Computed values

orthorhombic FeLiO4Ti [Imma, no. 74] | PBE+U | computed gap between occupied and unoccupied bands at the sampled k-points (may overestimate the band gap, reported as 0 below 0.1 eV): 1.85 eV
monoclinic MoTe4W [Cc, no. 9] | optB88-vdW | formation energy from the elements: -0.08 eV/atom
tetragonal Al2LaO6Y [P4/mmm, no. 123], uniaxial strain ε = +1.6% along [001] | SevenNet-l3i5 (machine-learned potential) | lowest zone-center optical phonon frequency (negative if imaginary): -171.9 1/cm
CuNbO3 [Cc] | MACE-MPA-0+D3(BJ) (machine-learned potential) | Debye temperature derived from elastic moduli: 386.1 K
tetragonal AsGa3P2 [P-4m2, no. 115], uniaxial strain ε = +2.25% along [100] | DFT (PBEsol) | total energy per atom referenced to zero strain: 3.965 meV/atom | uniaxial stress σ (positive in tension): 2.761 GPa
tetragonal O4S2Sn2TiZr [I4mm, no. 107] | MACE-MPA-0 (machine-learned potential) | G_H: 34.26 GPa | isotropic Young's modulus in the Voigt–Reuss–Hill (VRH) scheme: 90.39 GPa | c11: 177.2 GPa | c12: 37.33 GPa | c13: 53.54 GPa | c33: 115.9 GPa
triclinic MgO2Zn [P-1, no. 2] | DFT (PBE) | ρ_calc: 5.106 g cm⁻³ | ⟨d_NN⟩: 2.132 Å | unit cell dimension a: 5.262 Å | b-axis length: 6.065 Å | length of lattice vector c: 6.071 Å
monoclinic hafnium(IV) oxide [P21/c, no. 14] | PBE0@PBE | computed minimum direct band gap: 6.706 eV; vs experimental value: smallest direct gap = 5.61 eV (monoclinic, powder, 300 K, diffuse reflectance)
orthorhombic AsClCuIn [I212121, no. 24], +2.4% (001) biaxial strain | DFT (PBEsol) | volume per atom: 24.3 Å³ per atom
hexagonal AlC2Cr4Pb [P-6m2, no. 187] | DFT (PBE) | electronic density of states near the Fermi level (within about 0.2 eV): 0.920 states/eV per atom | spin polarization P close to the Fermi level: 9.69 % | largest local spin magnetic moment μ_spin: 0.716 Bohr magnetons
orthorhombic Cd4SeTe3 [Pmm2, no. 25], (100) in-plane biaxial strain of -4.5%, no out-of-plane cell relaxation | DFT (PBEsol) | electron effective mass m*: 0.06 m0
hexagonal MoNi2 [P63/mmc, no. 194] | PET-OMat-S (machine-learned potential) | G_H: 104.6 GPa | isotropic Young's modulus in the Voigt–Reuss–Hill (VRH) scheme: 272.8 GPa | c11: 381.6 GPa | c12: 161.3 GPa | c13: 156.6 GPa | c33: 372.0 GPa